r2SCAN meta-GGA predicts that NdCu3Ru4O12 (Im-3) has an energy of formation of -1.36 eV/atom.
r2SCAN meta-GGA gives Cs2CdF4 (I4/mmm) an energy of formation of -2.78 eV/atom.
r2SCAN+rVV10 predicts that RbCu2F5 (C2/c) has a volume of 14.1 Å³/atom.
r2SCAN+U gives NaMn(CO3)2 (P-1) a volume of 10.4 Å³/atom.
r2SCAN+rVV10 gives ordered ReSe1.5S0.5 (P-1) a volume of 20.4 Å³/atom.
r2SCAN meta-GGA predicts that Cs2ThI3Cl3 (P31m) has a calculated band gap of 3.88 eV.
r2SCAN+U predicts that LiMnScF7 (Cc) (remark: the magnetic order is undecided) has a largest atomic moment of 3.29 μB, a magnetisation of 0.39 T and a lead of parallel spins over the best other order of 0.0 meV per magnetic atom.
DFT (PBE) gives CuBS2 (I-42d) a shear modulus of 64 GPa and a Young's modulus of 162 GPa.
r2SCAN meta-GGA predicts that CsFeO3 (Pbcm) has an energy of formation of -1.43 eV/atom.
DFT (PBE) gives TlMgAlF6 (Imma) a net moment of 0.00 μB/atom.
DFT (PBE) predicts that double perovskite Ba2YBiO6 has a volume of 16.3 Å³/atom. As measured, it has a volume of 15.73 Å³/atom (diffraction).
r2SCAN meta-GGA gives NaAu3 (P3m1) a bulk modulus of 83 GPa.